Computed values

PBEsol predicts that HfGeSi₂O₈ in I4̄m2 ((001) in-plane biaxial strain of -3%) has an atomic volume of 10 Å3/atom.
PBEsol predicts that BaNb₃O₆ in R3m has an atomic volume of 12 Å3/atom. As measured, BaNb3O6 (R3m) has a volume of 13.19 Å³/atom (diffraction).
r2SCAN gives ordered Ga₀.₅Al₀.₅As₀.₅Sb₀.₅ in P3m1 (-1% strain applied along the [11̄00] axis) an atomic volume of 26 Å3/atom.
PET-OMAD-S (machine-learned potential) gives ordered Sc₀.₅Al₀.₅N in R3̄m an atomic volume of 10 Å3/atom.
r2SCAN predicts that TaVMoO₈ in P1 (P1 site ordering, fraction of unlike pairs = 80%) has an atomic volume of 13 Å3/atom.
SevenNet-l3i5 (machine-learned potential) gives ordered PbSe₀.₅Te₀.₅ in R3m an atomic volume of 43 Å3/atom.
PBEsol predicts that ordered Mg₀.₅Zn₀.₅O in P4mm (-1.5% strain applied along the [001] axis) has an atomic volume of 10 Å3/atom.
MACE-MPA-0 (machine-learned potential) gives ordered Sn₀.₅Ge₁.₅SiN₄ in Pm (-1.5% strain applied along the [100] axis) an atomic volume of 12 Å3/atom.
PBEsol predicts that Cd4SSe3 in Cm (+2% uniaxial strain along [010]) has an atomic volume of 27 Å3/atom.
r2SCAN gives ordered RuNiGe₀.₇₅Si₁.₂₅ in Pm an atomic volume of 13 Å3/atom.
PBEsol predicts that Bi₂ZrWO₈ in C2 ((010) in-plane biaxial strain of -1.2%) has an atomic volume of 13 Å3/atom.
r2SCAN gives Hf6CN3 in Pm (+1.5% biaxial strain in the (100) plane) an atomic volume of 14 Å3/atom.
PET-OMat-S (machine-learned potential) predicts that Ta₂W₂MoN₅ in C2 (at p = 6 GPa) has an atomic volume of 10 Å3/atom.
PBEsol predicts that Sc4InN5 in C2/m (-1% biaxial strain in the (001) plane) has an atomic volume of 11 Å3/atom.
PBEsol predicts that cubic Na₃PS₄ has an atomic volume of 21 Å3/atom. As measured, Na3PS4 (P-421c) has a volume of 21.44 Å³/atom (300 K, diffraction).
MACE-MPA-0 (machine-learned potential) gives Ba₃SnTa₂O₉ in P3̄m1 an atomic volume of 16 Å3/atom.